DFT results

crystal & symmetry & system & experiment & method & remark & result \\
\hline
Ti3SO5 & No. 157 & - & - & HSE06+D3 & - & cell volume per atom 14.1 Å^3/atom \\
MnCo3 & No. 221 & - & - & HSE & - & min. optical phonon freq. at Γ (imag. as negative) 209.2 cm-1 \\
Cu3ZnN & Pm-3m & - & - & SCAN & doubtful: it includes the strain energy of another functional's geometry & formation energy per atom 0.31 eV/atom \\
Ti4C2PS & No. 187 & - & - & optB88-vdW & doubtful: it includes the strain energy of another functional's geometry & formation energy per atom -1.26 eV/atom \\
InScCu2O2Te2 & No. 99 & at p = 10 GPa & - & HSE & - & theoretical bandgap energy 0.00 eV \\
Fr6H2Br3Cl & No. 8 & - & - & r²SCAN & - & CBM effective mass 0.44 m0 \\
CaMnRhP2 & No. 119 & +1% strain along [100], no Poisson relaxation & - & r²SCAN & - & density of electronic states g(E) within roughly 0.2 eV on either side of the Fermi level 0.367 states/eV per atom; E(ε) − E(0) 1.312 meV per atom; longitudinal stress in uniaxial tension (+) or compression (−) 2.743 GPa \\
Sn2GeSi5 & P-42m & - & - & TM & - & cell volume per atom 23.4 Å^3/atom \\
wurtzite CdS & P63mc & +2% uniaxial strain along [0001] & unstrained CdS (P63mc): volume 25.12 Å³/atom (diffraction) & Stillinger-Weber (force field) & - & cell volume per atom 25.1 Å^3/atom \\
SnClBr3 & Cc & - & - & r2SCAN+D3(BJ) & - & theoretical bandgap energy 1.95 eV \\
SnGeSi2O8 & No. 65 & - & - & PET-OMAD-S (machine-learned potential) & without LO-TO splitting & top zone-centre optical mode 856 cm-1 \\
Ti3NiN & Cmcm & on the lattice of Zr3NiN & - & r²SCAN & - & density of electronic states g(E) within roughly 0.2 eV on either side of the Fermi level 0.816 states/eV per atom \\
MgZrIrIn & No. 216 & - & - & HSE & - & a 4.651 Å; lattice parameter b 4.651 Å; unit-cell parameter c 6.578 Å; crystal density 9.862 g/cm3; mean NN distance 2.848 Å; average nearest-neighbor distance around Zr (CN = 8) 2.848 Å \\
SrS2 (strontium disulfide) & No. 71 & - & SrS2 (C2/c): highest zone-centre phonon 474 cm⁻¹ (nanostructure, Raman) & MACE-MPA-0 (machine-learned potential) & without LO-TO splitting & top zone-centre optical mode 440 cm-1 \\
PtAl & No. 156 & - & PtAl (cubic chiral B20 (FeSi type), P213): band gap 0 eV (metallic, no gap) & WC & - & theoretical bandgap energy 0.00 eV \\
Hg3ZnSeTe3 & Pmm2 & - & - & GAM & - & min. optical phonon freq. at Γ (imag. as negative) 16.96 cm-1 \\
ZnIn2Se4 (zinc indium selenide) & No. 111 & -2% isotropic strain within the (001) plane & - & r²SCAN & without LO-TO splitting & top zone-centre optical mode 221 cm-1 \\
Na2Sn2O5 & No. 12 & - & - & GGA-PBEsol & doubtful & directional harmonic mean hole mass ⟨1/mh*⟩⁻¹ 3.211 m0 \\
Co3NiMn4 & No. 229 & - & - & MACE-MPA-0 (machine-learned potential) & without LO-TO splitting & top zone-centre optical mode 284 cm-1 \\
Mg3Rh2Ni & Cmmm & - & - & HSE & doubtful: it includes the strain energy of another functional's geometry & formation energy per atom -0.50 eV/atom \\
ScZr3N4 & Cmmm & - & - & HSE & - & theoretical bandgap energy 0.00 eV \\
Lu2Hf2O7 (lutetium hafnate) & No. 12 & lattice parameters set to La2Hf2O7 values & - & HSE & - & theoretical minimum direct band gap 5.468 eV \\
MnCdCl2 & No. 12 & - & - & GGA-PBEsol & - & compression modulus 13 GPa \\
YScCTe & No. 164 & lattice parameters set to YScCSe values & - & DFT-LDA & - & density of electronic states g(E) within roughly 0.2 eV on either side of the Fermi level 0.202 states/eV per atom \\
MgYNiCu & F-43m & - & - & HSE & doubtful: it includes the strain energy of another functional's geometry & formation energy per atom -0.21 eV/atom \\
NaF2H & No. 194 & - & NaF2H (R-3m): formation enthalpy -920.5 kJ/mol (298.15 K, evaluated thermochemical table) & PET-MAD-S 1.6 (machine-learned potential) & - & formation energy per atom -2.40 eV/atom \\
TaNb2Mo3 & No. 123 & - & - & WC & - & density of electronic states g(E) within roughly 0.4 eV on either side of the Fermi level 0.742 states/eV per atom \\
WMoAgAl9 & No. 149 & - & - & PBEsol+DMFT & - & theoretical bandgap energy 0.00 eV \\
Fe2SnPb & No. 44 & - & - & GGA-PBEsol & - & formation energy per atom 0.16 eV/atom \\
Mg3Pt2Au & No. 123 & +1.5% isotropic strain within the (110) plane & - & r2SCAN-L & - & density of electronic states g(E) within roughly 0.2 eV on either side of the Fermi level 0.257 states/eV per atom; E(ε) − E(0) 3.485 meV per atom; ⟨σ∥⟩ (tension positive) 2.373 GPa \\
RbKS5 & Cm & - & - & LC-ωPBE & - & theoretical bandgap energy 7.77 eV \\
delafossite PdCoO2 & - & under uniaxial strain of +1.5% in the [1-100] direction & unstrained PdCoO2 (delafossite, R-3m): highest zone-centre phonon 730 cm⁻¹ (single crystal) & HSE & without LO-TO splitting & top zone-centre optical mode 751 cm-1 \\